Computed values

ZrCo4Ga8 in I4/mmm, #139 by PBE -> cell volume per atom 14 Å3/atom
tin(IV) nitride (Sn3N4) in P31c, #159 by PBEsol -> electron effective mass m* 0.10 m₀
TaPBr in P-6m2 by PBE+D3(BJ) -> cell volume per atom 19 Å3/atom
Li3La in Pm-3m, #221 by PET-OMat-S (machine-learned potential) (remark: without LO-TO splitting) -> maximum zone-center phonon frequency (no LO-TO splitting) 281 cm⁻¹
lutetium scandium oxide (LuScO3) in P3m1, #156 by PBEsol -> hole effective mass (harmonic mean over directions) 0.843 m₀
Mn2CoNiSb2 in R3m, #160, pressure: 3 GPa by MACE-MPA-0 (machine-learned potential) -> cell volume per atom 17 Å3/atom
cubic hafnium dioxide in Fm-3m, #225 by r²SCAN (remark: doubtful: two programs disagree under PBEsol) -> static dielectric constant 35; vs observed: static permittivity = 22 (single crystal, 298 K, stabilized with 15% yttria)
Nb4CS3 in P3m1, #156 by LDA -> E_form -0.9 eV per atom
Ga2AlPAs2 in P3m1, #156, (0001) in-plane biaxial strain of +1% by GW (G₀W₀@PBE) -> calculated E_g (direct) 1.304 eV
AgIn in P-6m2, #187, (0001) in-plane biaxial strain of +4.5% by PET-OMat-S (machine-learned potential) -> cell volume per atom 22 Å3/atom
InPO3 in R3m, #160, under uniaxial strain of -1.5% in the [11-20] direction by optB88-vdW -> calculated energy gap 0.9 eV
SnSiO4 in Cmmm, +1% uniaxial strain along [001], other dimensions held by r²SCAN -> calculated energy gap 2.5 eV
LaAgO2 in R-3m by PBEsol -> calculated density 6.096 g cm⁻³, average nearest-neighbor distance 2.117 Å, lattice parameter a 3.803 Å, length of lattice vector c 18.19 Å, average Ag-site bond length (2 nearest neighbors) 2.016 Å
Al3PAs2 in I-4m2, #119, under uniaxial strain of +1.2% in the [001] direction by PET-OMat-S (machine-learned potential) -> cell volume per atom 23 Å3/atom
CHfSiO6 in P1 by PBE -> calculated E_g (direct) 4.774 eV
Re3V3Pt2 in P-6m2, #187, constrained to the Re3Mn3Pt2 lattice by LDA -> mean density of states in a window of roughly ±0.2 eV centred on E_F 1.080 states/eV per atom
ordered In0.5Sc0.5N in R3m, #160 by PBEsol -> lowest optical-branch frequency at the BZ center (negative for an imaginary mode) 106.3 cm⁻¹
tin(II) selenide (SnSe), ultrathin sheet by LDA -> VBM depth below vacuum 4.4 eV
GeTi2O6 in C2 by rigid-ion Morse (force field) (remark: doubtful) -> lowest optical-branch frequency at the BZ center (negative for an imaginary mode) 14.01 cm⁻¹
In2GaSbAs2 in P3m1, #156, under uniaxial strain of +0.8% in the [0001] direction by SevenNet-0 (machine-learned potential) -> strain-induced change in total energy 0.316 meV atom⁻¹, uniaxial normal stress (compression negative) 0.425 GPa
Pd3Co in C2/c, #15 by PBEsol -> net magnetic moment μ 0.8 μB per atom; vs observed: Pd3Co (alloy, Fm-3m): saturation moment per atom = 0.85 μB (magnetic induction)
ordered MoTe0.75S1.25 in Cm, #8, (100) in-plane biaxial strain of -1.5% by PBE+D3(BJ) -> strain-induced change in total energy 6.573 meV atom⁻¹, mean in-plane stress σ_∥ (positive = tensile) -3.448 GPa
PbSrTi2O6 in Fm-3m, #225 by LDA -> bulk elastic modulus 203 GPa
GeSi2O6 in C2, #5 by PBE -> cell volume per atom 13 Å3/atom
MnCoF4 in Cmmm, #65, under uniaxial strain of -0.8% in the [100] direction by PBEsol -> calculated energy gap 0.0 eV
ordered Ge0.8Sn0.2 in I-4m2, #119 by PBE -> cell volume per atom 26 Å3/atom
WCrO6 in P4/mmm, #123 by PET-MAD-S 1.6 (machine-learned potential) -> bulk elastic modulus 222 GPa
Ba6SnSiO10 in I-42m, #121 by HSE06@PBE -> calculated energy gap 3.5 eV
ordered WS1.5Se0.5, ultrathin sheet, constrained to the Re2S3Se lattice by HSE06 -> calculated energy gap 2.3 eV
Ge2Sn in P-3m1, #164 by PET-OMAD-S (machine-learned potential) -> cell volume per atom 27 Å3/atom
ordered ZnS0.5Se0.5 in P3m1, #156, (0001) in-plane biaxial strain of +2% by r²SCAN -> lowest optical-branch frequency at the BZ center (negative for an imaginary mode) 64.36 cm⁻¹
HfTiS2Se2, sheet, +1.5% uniaxial strain along a shortest lattice vector by HSE06 -> EA 5.1 eV